Computed values

With GW (G0W0@HSE06), we obtain for BaCu2TiS4 in I222 (at 1.5 GPa) a calculated band gap of 1.81 eV. With HSE06, we obtain for orthorhombic BiSb₃S₃Te₃ in Imm2 a calculated band gap of 0.00 eV. With rSCAN, we obtain for B11 AuTi (+2% biaxial strain in the (001) plane, other dimensions held) a calculated band gap of 0.00 eV. Calculations on PbSnO3 in R-3c (at 6 GPa) with r2SCAN yield a calculated band gap of 2.51 eV. When PbSnO3 (Fd-3m) at ambient pressure is measured, the band gap is 2.8 eV (powder, UV-vis diffuse reflectance).